Computed values

Crystal  Space group  System  Method  Remark  Result  expt.
CsIO3  R3m  -  hybrid DFT (HSE06)  -  mean atomic volume 21.2 Å³ per atom  volume = 20.37 Å³/atom (296 K, diffraction)
kyawthuite (BiSbO$_{4}$)  -  -  hybrid DFT (HSE06)  -  static dielectric constant ε$_{0}$ 18.4  static permittivity = 20.1 (powder, dielectric measurement at 1 MHz)
Hg3AsS4Cl  P63mc  -  r²SCAN0  -  ΔE$_{f}$ -0.37 eV atom⁻¹  -
zircon-type ScPO$_{4}$  #141  -  DFT (r2SCAN)  the highest of several in any direction  ω$_{LO}$(q → 0) 1199 1/cm  -
Ba1 O9 Ti4  #59  -  B3LYP  of the electrons alone, at long wavelengths  real part of the refractive index 2.19; double refraction 0.0373  refractive index = 2.38 (orthorhombic, at 589 nm, least principal value)
Cl1 In1 S4 Sb2  #12  after r2SCAN+rVV10 structural relaxation  DD-r²SCANH with spin-orbit coupling  -  calculated smallest valence-to-conduction band separation at the same k-point 2.32 eV  band gap = 1.8 eV (UV-vis diffuse reflectance)
hexagonal close-packed Tc  -  -  DFT-LDA  -  unit cell dimension a 2.710 Å; cell length c 4.331 Å  a = 2.74, c = 4.39 Å (hcp, 293 K)
cubanite (CuFe$_{2}$S$_{3}$)  -  -  r²SCAN+D4  -  Fe spin magnetic moment m$_{s}$ 3.21 μ_B  ordered moment = 3.2 μB (for Fe, roughly)
Ag1 Ga1 Te2  #122  -  r²SCANh  -  calculated bandgap 1.29 eV  band gap = 1.32 eV (chalcopyrite, 300 K)
Rb2CuCl4  Cmce  -  MS2  -  unit cell dimension a 15.565 Å; cell length b 7.177 Å; cell length c 7.176 Å  a = 15.54 Å (295 K, neutron powder diffraction, on the paper's own axes)
K1 S4 Si1 Yb1  #4  -  BEEF-vdW  -  Yb spin magnetic moment m$_{s}$ 0.52 μ_B  -
I6 Pb5 S2  #12  -  hybrid DFT (HSE06)  -  unit cell dimension a 14.878 Å; cell length b 4.477 Å; cell length c 14.935 Å; β 98.87 deg  a = 14.338, b = 4.437, c = 14.552 Å (single crystal, single-crystal X-ray diffraction, on the paper's own axes)
N6 Sr1  #70  -  HSE06+D3  of the electrons alone, at long wavelengths  real part of the refractive index 1.68; double refraction 0.366  -
scheelite-type CaMoO$_{4}$  #88  -  SCAN  -  ΔE$_{f}$ -2.77 eV atom⁻¹  formation enthalpy = -369.5 kcal/mol (298 K)
C15 GdFe$_{2}$  #227  -  PBE+D3  -  unit cell dimension a 7.167 Å  a = 7.39 Å (MgCu2 type (C15), X-ray diffraction)
K1 S8 Sb5  #7  -  DFT (PBEsol)  -  ΔE$_{f}$ -0.41 eV atom⁻¹  -
wurtzite-stannite Cu$_{2}$CdGeS$_{4}$  #31  -  HSE06+D3  -  unit cell dimension a 7.632 Å; cell length b 6.476 Å; cell length c 6.244 Å  a = 7.692, b = 6.555, c = 6.299 Å (diffraction, on the paper's own axes)
rock-salt LiBr  -  -  rVV10  -  orientation-averaged shear modulus G 17.8 GPa; polycrystalline Young's modulus E 44.3 GPa; isotropic Poisson's ratio 0.246; C$_{11}$ 48.9 GPa; C$_{12}$ 19.2 GPa; C$_{13}$ 19.2 GPa  shear modulus = 14.7 GPa (rock salt, 300 K, Hill average of single-crystal elastic constants, ultrasonic pulse), Young's modulus = 37.67 GPa (NaCl structure, polycrystal, 298 K, Voigt-Reuss-Hill average of single-crystal constants, from single-crystal elastic constants), Poisson's ratio = 0.267 (single crystal, 300 K), C11 = 39.4 GPa (single crystal, 298 K), C12 = 18.7 GPa (295 K)
Cs2 Hg1 Se2  #55  -  PBE+D3  -  unit cell dimension a 8.258 Å; cell length b 10.359 Å; cell length c 4.753 Å  a = 8.185, b = 10.33, c = 4.711 Å (100 K, diffraction, on the paper's own axes)
gamma-CuI  -  -  AM05  -  unit cell dimension a 5.971 Å  a = 6.043 Å (diamond-like)
strontianite (SrCO$_{3}$)  #62  -  optB86b-vdW  -  calculated smallest valence-to-conduction band separation at the same k-point 4.47 eV  -
ulexite (NaCaB$_{5}$O$_{6}$(OH)$_{6}$·5H$_{2}$O)  -  -  LAK  -  K$_{0}$ 44 GPa  -
rock-salt EuTe  Fm-3m  -  BEEF-vdW  -  longitudinal sound speed c$_{l}$ 3.03 km/s; transverse sound velocity 1.86 km/s; θ$_{D}$ 180 K  Debye temperature = 189 K (NaCl type, from elastic constants)
NaCl-type YbS  -  -  vdW-DF2  -  unit cell dimension a 5.748 Å  a = 5.686 Å (polycrystal, 300 K, X-ray diffraction)
OsSb2  Pnnm  -  RPBE  -  mean atomic volume 22.4 Å³ per atom  volume = 21.24 Å³/atom (298 K, diffraction)
alpha-MnMoO$_{4}$  #12  -  DFT-LDA  it relaxed far from the starting structure; in its own antiferromagnetic order  net spin moment 0.00 μB per atom  -
rock-salt ScN  -  -  B3LYP  -  calculated bandgap 1.39 eV  band gap = 0.9 eV
O1 S6 Sn2 Sr2 Zn1  #113  -  hybrid DFT (HSE06)  -  unit cell dimension a 9.730 Å; cell length c 6.371 Å  a = 9.664, c = 6.33 Å (tetragonal)
Pb3 Sc5  #193  -  hybrid DFT (HSE06)  -  net spin moment 0.05 μB per atom  -
O21 Se6 Sr4 V2  #43  -  HSEsol  -  calculated smallest valence-to-conduction band separation at the same k-point 4.23 eV  band gap = 2.66 eV (powder, UV-vis diffuse reflectance)
tetrahedrite Cu$_{12}$Sb$_{4}$S$_{13}$  -  -  r²SCAN+D3  -  net spin moment 0.07 μB per atom  -
Ag4V2O7  Pbca  -  PBE+U  it relaxed far from the starting structure  ΔE$_{f}$ -1.41 eV atom⁻¹  -